When unstrained CrTe (B8_1 (NiAs type), P63/mmc) is measured, the band gap is 0 eV (metallic, no gap).
Task: estimate the HSE06 result for NiAs-type CrTe (+2% [11-20] uniaxial strain).
Answer: computed band gap 0.00 eV

Q: What does HSE06@PBE give for tetragonal SrC2 (space group I4/mmm) (+1.5% [110] uniaxial strain)?
A: The computed band gap is 2.96 eV.

Q: What does PBE+U give for orthorhombic Li2MnF6 (space group Cmmm)?
A: The computed band gap is 0.63 eV.

Q: What does PBE give for TiNbRu2 (space group Pmma) (-1% biaxial strain in the (001) plane)?
A: The computed band gap is 0.00 eV.

Task: estimate the HSE06@PBE result for BiSb3Se2Te4 (space group Pm).
Answer: computed band gap 0.37 eV

In the lab, unstrained GaN (2H, P63mc) shows a band gap of 3.4 eV.
Task: estimate the HSE06@PBE result for wurtzite GaN (-2.4% [1-100] uniaxial strain).
Answer: computed band gap 3.16 eV

As measured, MoP (P-6m2) has a band gap of 0 eV (a metal, no gap).
Task: estimate the LDA result for tetragonal MoP (space group I41md).
Answer: computed band gap 0.00 eV

Measurements on GaAl2N3 (alloy, P63mc) find a band gap of 4.87 eV (film, optical transmittance and reflectance).
Task: estimate the HSE06@PBE result for trigonal GaAl2N3 (space group P3m1) (P3m1 ordering, 17% unlike pairs).
Answer: computed band gap 4.29 eV